Computed values

δ-dinickel silicide / SevenNet-l3i5 (machine-learned potential) / volume per atom: 11 A^3/atom [measured: volume = 10.92 Å³/atom (diffraction)]
2H-zinc selenide, wurtzite input cell / DFT-PBEsol / volume per atom: 22 A^3/atom [measured: volume = 22.39 Å³/atom (diffraction)]